MoWGeSi3 in P4mm by r²SCAN -> density of states N(E) averaged over approximately EF ± 0.2 eV 0.085 states/eV per atom
NiCoFe2B4 in Pm, -1.5% biaxial strain parallel to (100) by GGA-PBE -> density of states N(E) averaged over approximately EF ± 0.2 eV 0.425 states/eV per atom, spin polarisation of the electronic states near the Fermi level -54.67 %, largest on-site spin moment 0.840 Bohr magnetons
Si3C in R3m by GGA-PBE -> density of states N(E) averaged over approximately EF ± 0.2 eV 0.188 states/eV per atom, average Fermi velocity 6.457 10⁵ m/s
HoBi in Fm-3m by GGA-PBE -> density of states N(E) averaged over approximately EF ± 0.2 eV 8.900 states/eV per atom, average Fermi velocity 0.339 10⁵ m/s, spin polarisation of the electronic states near the Fermi level -96.10 %, largest on-site spin moment 3.631 Bohr magnetons; vs experiment: ordered moment = 10.3 μB (for Ho, give or take 0.6, at a low temperature, by neutron diffraction, on a single crystal)
HfCl3 (hafnium trichloride) in P63/mcm, under 2 GPa by DFT-LDA (remark: doubtful) -> density of states N(E) averaged over approximately EF ± 0.2 eV 0.352 states/eV per atom
NiPdSi2 in P21/m, on the lattice of PtPdSi2 by GGA-PBEsol -> density of states N(E) averaged over approximately EF ± 0.2 eV 0.340 states/eV per atom
VTaS5 in Pmm2, +1.5% shear deformation between [100] and [010] by r2SCAN+D3(BJ)-ATM -> density of states N(E) averaged over approximately EF ± 0.2 eV 0.220 states/eV per atom
ordered Nb0.8Ta0.2N in P-6m2, -1% [0001] uniaxial strain by GGA-PBE -> density of states N(E) averaged over approximately EF ± 0.2 eV 0.106 states/eV per atom
Ti3SiO4 in Imm2 by DFT-LDA -> density of states N(E) averaged over approximately EF ± 0.2 eV 0.362 states/eV per atom
RuZnP2 in R3m by GGA-PBE -> density of states N(E) averaged over approximately EF ± 0.2 eV 0.736 states/eV per atom, average Fermi velocity 3.680 10⁵ m/s
IrPtAl2 in P4/mmm, +3% biaxial strain in the (001) plane by WC -> density of states N(E) averaged over approximately EF ± 0.2 eV 0.300 states/eV per atom
TiWC in R3m by SCAN -> density of states N(E) averaged over approximately EF ± 0.2 eV 0.661 states/eV per atom, average Fermi velocity 2.582 10⁵ m/s
AlGaNAs in P3m1 by AM05 -> density of states N(E) averaged over approximately EF ± 0.2 eV 0.104 states/eV per atom
SnCuAg2 in Pmm2 by GGA-PBE -> density of states N(E) averaged over approximately EF ± 0.2 eV 0.258 states/eV per atom
Ru3MoZr2Si3 in Amm2, +2% [100] uniaxial strain by GGA-PBEsol -> density of states N(E) averaged over approximately EF ± 0.2 eV 0.582 states/eV per atom, strain energy 2.534 meV per atom, uniaxial normal stress (compression negative) 2.659 GPa
SnCd4SeTe4 in P4mm, constrained to the Pb4SnSeTe4 lattice by DFT-LDA (remark: doubtful) -> density of states N(E) averaged over approximately EF ± 0.2 eV 0.482 states/eV per atom